Calculations on Ba2ZnAsN (No. 11) with r²SCAN yield a cell volume per atom of 26.2 Å³/atom.
Calculations on RhTeI (No. 156) with r2SCAN+rVV10 yield a cell volume per atom of 27.5 Å³/atom.
Calculations on TlAlO2 (No. 20) with HSE yield a cell volume per atom of 18.1 Å³/atom. Experimentally, TlAlO2 (R-3m) has a volume of 14.90 Å³/atom (diffraction).
With r²SCAN, we obtain for Na2SnS3 (No. 12) a cell volume per atom of 21.2 Å³/atom.
Calculations on TaIrTe2 (No. 156) with r2SCAN+rVV10 yield a cell volume per atom of 26.1 Å³/atom.
With r2SCAN+rVV10, we obtain for Na2DyCl5 (No. 14) a cell volume per atom of 26.4 Å³/atom.
Calculations on MgSnI4 (No. 162) with r2SCAN+rVV10 yield a cell volume per atom of 37.6 Å³/atom.
Calculations on C49 HfSi2 (Cmcm) with GGA-PBE yield a cell volume per atom of 16.4 Å³/atom. When HfSi2 (Cmcm) is measured, the volume is 16.23 Å³/atom (diffraction).
Calculations on TiNbMoB6 (P-6m2) with GGA-PBEsol yield a cell volume per atom of 8.7 Å³/atom.
With r²SCAN, we obtain for AcPt2Si2 (I4/mmm) a cell volume per atom of 19.6 Å³/atom.
With r2SCAN+rVV10, we obtain for RaAcI5 (No. 11) a cell volume per atom of 47.2 Å³/atom.
Calculations on magnesium bismuthate (Bi2MgO6) (No. 136) with r²SCAN yield a cell volume per atom of 12.7 Å³/atom.
Calculations on PaIrSi3 (No. 107) with r²SCAN yield a cell volume per atom of 16.9 Å³/atom.
With r²SCAN, we obtain for potassium metastannate (K2SnO3) (No. 62) a cell volume per atom of 17.4 Å³/atom. When it is measured, the volume is 17.66 Å³/atom (diffraction).
Calculations on BaLa2ZnO5 (No. 140) with r²SCAN yield a cell volume per atom of 15.3 Å³/atom. When it is measured, the volume is 15.37 Å³/atom (diffraction).
Calculations on Y2Fe2Br (No. 187) with GGA-PBE yield a cell volume per atom of 22.1 Å³/atom.